When MgCdSeTe (Cc, monoclinic) is calculated with PBEsol, the volume is 30 Å3/atom. We ran SevenNet-l3i5 (machine-learned potential) on KSr2RuO5 (Immm) (remark: not the ground state) and found that its volume is 16 Å3/atom. When Hf₅TiN₅ (C2/m, monoclinic) is calculated with r²SCAN, the volume is 12 Å3/atom. When PdCoNiSn₄ (P1, triclinic) is calculated with MACE-MPA-0 (machine-learned potential), the volume is 19 Å3/atom. When Ga2BAs3 (I-4m2) is calculated with r²SCAN+D3(BJ), the volume is 19 Å3/atom. When Co₃Pt₄Cu (P4/mmm, tetragonal) is calculated with PBEsol, the volume is 13 Å3/atom. When BaMg₂Zn₂Ge₂ (R3̄m, rhombohedral) is calculated with r²SCAN, the volume is 22 Å3/atom. When Hf₅Rh₄Cu (P4/mmm, tetragonal) is calculated with PBEsol, the volume is 17 Å3/atom. When CsZnCd₃PAs₂ (Fmmm, orthorhombic) is calculated with PBEsol, the volume is 25 Å3/atom. When Y₂ScN₃ (P3̄m1, trigonal) is calculated with PET-MAD-S 1.6 (machine-learned potential), the volume is 14 Å3/atom. We ran PBEsol on AgCd₂AlS₄ (Ama2, orthorhombic) and found that its volume is 23 Å3/atom. When Sb2TeSe4 (C2/m) is calculated with HSE06+D3(BJ), the volume is 29 Å3/atom. When Sc5PBiAs3 (Imm2) is calculated with PBEsol, the volume is 21 Å3/atom. When RbLi₂AsCl₆ (R3̄, rhombohedral) is calculated with r²SCAN, the volume is 27 Å3/atom. When Ga₂SSeTe (Cm, monoclinic) is calculated with PBEsol, the volume is 26 Å3/atom. When Co3Ru3Ge2Si (P-62m) is calculated with PBEsol, the volume is 13 Å3/atom. When LiAgC₂ (P6̄m2, hexagonal) is calculated with r²SCAN, the volume is 16 Å3/atom. We ran rVV10 on Re₂SSe₃ (P1̄, triclinic) and found that its volume is 21 Å3/atom. When CdAt₂ (C2/m, monoclinic) is calculated with rVV10, the volume is 39 Å3/atom. We ran PBEsol on In2AlF6 (C2/m) and found that its volume is 14 Å3/atom. When AgSnSb (P3m1, trigonal) is calculated with LDA, the volume is 24 Å3/atom. When MgZrN2 (I41/amd) is calculated with r²SCAN+SOC, the volume is 11 Å3/atom. We ran SevenNet-l3i5 (machine-learned potential) on BaNi₃Ga₂ (P1̄, triclinic) (remark: doubtful) and found that its volume is 19 Å3/atom. When NaLiTa₂S₄ (P3̄m1, trigonal) is calculated with r²SCAN+D3(BJ)-ATM, the volume is 16 Å3/atom. When Sc₂Pd₂Ge₃ (Cmcm, orthorhombic) is calculated with PBEsol, the volume is 17 Å3/atom. We ran PBEsol on Mg₂ZnSnSe₄ (I4̄2m, tetragonal) and found that its volume is 27 Å3/atom. We ran N12 on Ta2Co3Ni3Al4 (I4/mmm) and found that its volume is 12 Å3/atom. When RbMg3CdP3 (Pmm2) is calculated with r²SCAN, the volume is 25 Å3/atom. We ran PBEsol on ScPt₂Zn (P4/mmm, tetragonal) and found that its volume is 16 Å3/atom. We ran HSE06 on BaPb4Te4S (Immm) and found that its volume is 34 Å3/atom. In the lab, AcOCl (P4/nmm) shows a volume of 21.31 Å³/atom (diffraction). We ran PBEsol on AcOCl (actinium oxychloride) (P4/nmm, tetragonal) and found that its volume is 21 Å3/atom. When Sr2Au2Sb (Immm) is calculated with PBEsol, the volume is 27 Å3/atom.